HfGeSi2O8 (space group I-4m2, tetragonal) ((001) plane strained biaxially by -3%, remaining dimensions unchanged) was studied in PBE0, where its computed band gap equals 4.79 eV. niobium(V) oxychloride (space group P42/mnm, tetragonal) (external pressure of 1.5 GPa) was studied in HSEsol, where its computed band gap equals 3.46 eV. Within rev-vdW-DF2, WNbS4 (space group P-6m2, hexagonal) (biaxial ε∥ = -1.6%, (0001) plane) is found to have a computed band gap of 0.00 eV. When LaNbO4 (monoclinic fergusonite, C2/c) is measured, the band gap is 4.35 eV (powder, UV-vis diffuse reflectance). LaNbO4 (space group P-4m2) was studied in r²SCAN, where its computed band gap equals 1.74 eV. Experiment gives unstrained YbSe (Fm-3m) a band gap of 1.35 eV (lower end of a quoted experimental range). rocksalt ytterbium monoselenide (biaxial ε∥ = +3%, (001) plane) was studied in HSE (remark: 4f levels left out), where its computed band gap equals 2.75 eV. TiGe3O8 (space group C2/m, monoclinic) was studied in GGA-PBEsol, where its computed band gap equals 1.59 eV. AsTaF8 (space group Cmmm) was studied in HSE06@PBE, where its computed band gap equals 4.30 eV. Within r²SCAN, Si3C2Ge (space group P3m1) (at 10 GPa) is found to have a computed band gap of 0.00 eV. Within revPBE, Mg3ZnF8 (space group Cmmm) is found to have a computed band gap of 5.79 eV. Experiment gives TaBiBa2O6 (R-3) a band gap of 3.2 eV (film, 40 nm, optical absorption). Within GW (G0W0@PBE), cubic TaBiBa2O6 (space group Fm-3m, cubic) (biaxial ε∥ = +1.6%, (001) plane) is found to have a computed band gap of 3.58 eV. PbGeSSe (space group Pm, monoclinic) was studied in GLLB-SC, where its computed band gap equals 1.25 eV. CsLiTa2O6 (space group Fm-3m) (at 2.5 GPa) was studied in GGA-PBEsol, where its computed band gap equals 2.07 eV.